First-principles data

Crystal & Symmetry & System & experiment & Functional & Maximum site-projected spin moment [μB] & Strain energy per atom [meV atom⁻¹] & ⟨σ∥⟩ (tension positive) [GPa] \\
\hline
Nd2O3 & P-3m1 & +1.5% biaxial strain in the (0001) plane & Nd2O3 (P-3m1): ordered moment 1.87 μB (for Nd, give or take 0.1, at 0.28 K, by neutron diffraction, on a polycrystal) & DFT (PBEsol) & 2.831 & 5.201 & 4.446 \\